Computed values

Calculations on monoclinic MoSe7TeW3 (Pm) (+3% (001) biaxial strain) with PBE+D3(BJ) yield a lattice constant a of 6.159 Å, a lattice constant b of 3.398 Å, a lattice constant c of 12.31 Å, a density of 8.568 g/cm³, a mean distance to the nearest neighbour of 2.570 Å and a shortest distance from Se to its first shell of neighbours of 2.511 Å. Calculations on hexagonal F5SiY3 (P-62m) with PET-MAD-S 1.6 (machine-learned potential) yield a shear modulus (Hill average) of 24.59 GPa, a Young's modulus (Hill average) of 65.09 GPa, an elastic constant C11 of 121.7 GPa, an elastic constant C12 of 59.60 GPa, an elastic constant C13 of 8.49 GPa and an elastic constant C33 of 157.1 GPa. With PBEsol+D3(BJ), we obtain for Zn5S3Te2 (I-4m2) (remark: doubtful) a hole mass (harmonic mean over directions) of 0.296 m_e. When Nb3Sn (Pm-3n) is measured, the density is 8.92 g/cm³ (Cr3Si type, from X-ray cell, X-ray density) and a = 5.29 Å (beta-W type, 75.1 at.% Nb). With DFT (PBE), we obtain for A15 Nb3Sn a density of 8.778 g/cm³, a mean distance to the nearest neighbour of 2.737 Å, a lattice constant a of 5.318 Å and a mean distance from the Sn site to its 12 nearest neighbours of 2.973 Å. Calculations on hexagonal Al2CdO6Sn (P-6m2) with MACE-MPA-0 (machine-learned potential) yield a formation energy of -1.7 eV per atom. With DFT (PBE), we obtain for orthorhombic AlGaN2 (Pmn21) a calculated smallest direct gap of 2.748 eV. With PBE+U, we obtain for monoclinic Co3F12NaRb2 (C2/m) a formation energy of -2.6 eV per atom. In experiments on unstrained C (P63/mmc), the volume is 8.82 Å³/atom (diffraction). With rev-vdW-DF2, we obtain for graphite (C) (P63/mmc) (-0.5% (0001) biaxial strain) a volume of 9 Å³ per atom. With DFT (PBE), we obtain for orthorhombic MnTa (Pmmn) (remark: not the ground state) a density of states within about 0.4 eV of the Fermi level of 1.250 states/eV per atom, a spin polarisation near the Fermi level of -14.64 % and a largest spin moment on one atom of 2.574 μB. With SevenNet-0+D3(BJ) (machine-learned potential), we obtain for monoclinic HfPtS4 (P2/m) (+0.75% (100) biaxial strain) a volume of 19 Å³ per atom. As measured, CHf (Fm-3m) has a shear modulus of 195 GPa (room-temperature experiment of Brown et al. 1966), a Young's modulus of 428 GPa (nanoindentation) and a Poisson's ratio of 0.18 (298 K). With PET-MAD-S 1.6 (machine-learned potential), we obtain for hexagonal CHf (P63/mmc) (starting prototype: NiAs) a shear modulus (Hill average) of 115.4 GPa, a Young's modulus (Hill average) of 289.6 GPa, an energy relative to the rocksalt structure of 552.5 meV/atom, a Poisson's ratio (Hill average) of 0.255, a longitudinal speed of sound in a polycrystal of 5.417 km/s and a transverse speed of sound in a polycrystal of 3.107 km/s. In the lab, Al2O3 (C2/m) shows a band gap of 7.4 eV (θ). Calculations on theta-Al2O3 with GW (G₀W₀@PBEsol) yield a calculated band gap of 7.0 eV. With DFT (PBEsol), we obtain for rhombohedral MgSe6Zn5 (R3) a formation energy of -0.7 eV per atom. With DFT (PBEsol), we obtain for orthorhombic GeSi7 (Amm2) (uniaxially strained by +0.5% along [001]) a lattice constant a of 3.866 Å, a lattice constant b of 7.724 Å, a lattice constant c of 10.98 Å, a density of 2.728 g/cm³, a mean distance to the nearest neighbour of 2.361 Å and a shortest distance from Ge to its first shell of neighbours of 2.389 Å. Calculations on rhombohedral CNVZr (R3m) with TPSS (remark: doubtful: it includes the strain energy of another functional's geometry) yield a formation energy of -1.1 eV per atom. When N2SiZn (Pna21) is measured, a = 5.246, b = 6.28, c = 5.022 Å (powder XRD, on the paper's own axes). Calculations on orthorhombic N2SiZn (Pna21) with DFT (PBE) yield a lattice constant a of 5.283 Å, a lattice constant b of 6.310 Å, a lattice constant c of 5.072 Å, a density of 4.772 g/cm³ and a mean distance to the nearest neighbour of 1.828 Å. With DFT (LDA), we obtain for monoclinic Ga4SSe3 (Cm) a mean electron effective mass of 0.12 electron masses. Calculations on monoclinic B6N5Sb (Cm) with DFT (r2SCAN) yield a calculated band gap of 0.0 eV. With DFT (PBE), we obtain for tetragonal FeMg8Sc2 (P4/mmm) a volume of 22 Å³ per atom. With DFT (PBEsol), we obtain for rhombohedral CrGaO3 (R32) (under biaxial strain of +2.25% in the (0001) plane, other dimensions fixed) (remark: doubtful) a hole mass (harmonic mean over directions) of 3.673 m_e. Experimentally, unstrained PbSe (Fm-3m) has a volume of 28.45 Å³/atom (120 K, diffraction). Calculations on rocksalt PbSe (+1% (001) biaxial strain) with revTPSS yield a volume of 30 Å³ per atom. Calculations on trigonal CrNiSe2 (P-3m1) (at p = 2.5 GPa) with DFT (r2SCAN) yield a net magnetic moment of 0.5 μB per atom. With DFT (PBEsol), we obtain for rhombohedral AlGaIn2O6 (R3) (using the Sc2GaAlO6 cell parameters) a mean electron effective mass of 0.25 electron masses. Calculations on trigonal MoS4Se2W2 (P3m1) (uniaxial [0001] strain of +2%, laterally clamped) with GFN1-xTB (tight binding) yield a calculated smallest direct gap of 1.280 eV.